Within MACE-MPA-0 (machine-learned potential), trigonal La3 S1 Sb2 in P-3m1, trigonal is found to have a bulk modulus of 55 GPa. Within PET-OMat-S (machine-learned potential), cubic Hf1 Mg4 O8 Si1 in F-43m, cubic is found to have a bulk modulus of 149 GPa. Within SevenNet-0 (machine-learned potential), trigonal beryllium manganese telluride (BeMn3Te4) in P3m1, trigonal (remark: not the ground state) is found to have a bulk modulus of 43 GPa. monoclinic ordered Hf0.25Zr0.25Ti0.5NiGe in Pm, monoclinic was studied in PET-OMat-S (machine-learned potential), where its bulk modulus equals 137 GPa. Within PET-OMAD-S (machine-learned potential), orthorhombic scandium silver hafnium sulfide (ScAgHfS4) in Imma, orthorhombic is found to have a bulk modulus of 77 GPa. tetragonal Rh2AgIn intermetallic in P4/mmm, tetragonal was studied in DFT-PBEsol, where its bulk modulus equals 176 GPa. cubic potassium tantalum oxide (KTaO3) in Pm-3m, cubic (initial space group: Pm-3m) was studied in DFT (LDA), where its bulk modulus equals 220 GPa. In experiments on it, the bulk modulus is 235 GPa (cubic perovskite, adiabatic). CsLiHgSe2 in I-4m2 was studied in DFT-PBEsol, where its bulk modulus equals 25 GPa. orthorhombic barium magnesium phosphide (BaMg2P2) in Fddd, orthorhombic was studied in DFT (r2SCAN), where its bulk modulus equals 54 GPa. Within DFT-PBEsol, trigonal rubidium magnesium bismuth bromide (RbMgBiBr6) in P312, trigonal is found to have a bulk modulus of 13 GPa. Within DFT-PBEsol, cubic zirconium arsenide (Zr3As4) in I-43d, cubic is found to have a bulk modulus of 127 GPa. Within hybrid DFT (HSE06), BaLaGa4 in P6/mmm is found to have a bulk modulus of 54 GPa. In3Ga3As2Sb4 in P3m1 was studied in DFT-PBEsol, where its bulk modulus equals 50 GPa. Within MACE-MPA-0 (machine-learned potential), rhombohedral ordered Cd0.5Zn0.5S0.25Se0.75 in R3m, rhombohedral is found to have a bulk modulus of 48 GPa. trigonal gold nickel antimonide (AuNiSb2) in P-3m1, trigonal was studied in DFT-PBEsol, where its bulk modulus equals 110 GPa. tetragonal Cs2 Mg1 S4 Si1 in I-42m, tetragonal was studied in DFT-PBEsol, where its bulk modulus equals 26 GPa. Within DFT-PBEsol, trigonal TiNb2Au9 intermetallic in P-3m1, trigonal is found to have a bulk modulus of 165 GPa. Within DFT (r2SCAN), B2 TiRu is found to have a bulk modulus of 230 GPa. Within SevenNet-l3i5+D3(BJ) (machine-learned potential), monoclinic C2 Cl4 Lu1 Sc3 in Pm, monoclinic is found to have a bulk modulus of 37 GPa. zircon ScVO4 was studied in DFT (r2SCAN), where its bulk modulus equals 164 GPa. When it is measured, the bulk modulus is 178 GPa (zircon, 300 K, high-pressure powder XRD). Within PET-OMat-S (machine-learned potential), WNi4 in R-3m is found to have a bulk modulus of 206 GPa. cubic TiNbAl4 intermetallic in F-43m, cubic was studied in DFT (r2SCAN), where its bulk modulus equals 137 GPa. trigonal Nb2Ru4Mo3 intermetallic in P-3m1, trigonal was studied in DFT-PBEsol, where its bulk modulus equals 253 GPa. Within PET-MAD-S 1.6 (machine-learned potential), Ag2HgGeSe2Te2 in Fmm2 is found to have a bulk modulus of 46 GPa. orthorhombic C1 N3 Ti2 W2 in Pmm2, orthorhombic was studied in PET-OMAD-S (machine-learned potential), where its bulk modulus equals 294 GPa. Within DFT-PBEsol, hexagonal H1 Sc1 Se1 in P-6m2, hexagonal is found to have a bulk modulus of 102 GPa. tetragonal radium strontium hafnium oxide (Ra2SrHf2O7) in I4/mmm, tetragonal was studied in DFT-PBEsol, where its bulk modulus equals 127 GPa. Within hybrid DFT (HSE06), orthorhombic La2YNi2 intermetallic in Cmmm, orthorhombic is found to have a bulk modulus of 53 GPa. Within DFT-PBEsol, Fe2CoNiPd4P4 in I-42m is found to have a bulk modulus of 211 GPa. rhombohedral Cd2 S5 Te2 Zn5 in R3m, rhombohedral was studied in DFT-PBEsol, where its bulk modulus equals 62 GPa. monoclinic BaCO3 was studied in PET-OMAD-S (machine-learned potential), where its bulk modulus equals 51 GPa. As measured, BaCO3 (witherite, Pnma) has a bulk modulus of 50 GPa (isothermal, pressure derivative assumed 4, DAC compression). tetragonal ordered Sc0.875In0.125N in I4/mmm, tetragonal was studied in SevenNet-l3i5+D3(BJ) (machine-learned potential), where its bulk modulus equals 209 GPa.